| compound | symmetry | system | measured | theory | volume [Å3/atom] |
|---|---|---|---|---|---|
| GeSi4 | R3m, No. 160 | +1% uniaxial strain along [0001] | - | Tersoff (force field) | 20.6 |
| A15 Mo3Ir | - | - | - | r²SCAN | 15.4 |
| In2AsN | P-4m2, No. 115 | -2% biaxial strain in the (001) plane | - | r2SCAN+rVV10 | 20.9 |
| W2MoSi6 | C222, No. 21 | -1.5% uniaxial strain along [001] | - | MACE-MPA-0 (machine-learned potential) | 13.3 |
| lanthanum tantalate | P-4m2, No. 115 | - | LaTaO4 (Cmc21): volume = 13.72 Å³/atom (diffraction) | DFT-LDA | 12.0 |
| TaNbO4 | Pmmm | +1% uniaxial strain along [010] | - | PET-OMat-S (machine-learned potential) | 12.2 |
| bcc Fe | Im-3m | - | volume = 11.84 Å³/atom (diffraction) | GGA-PBEsol | 10.8 |
| NbPF | P-6m2, No. 187 | - | - | DFT-LDA | 15.2 |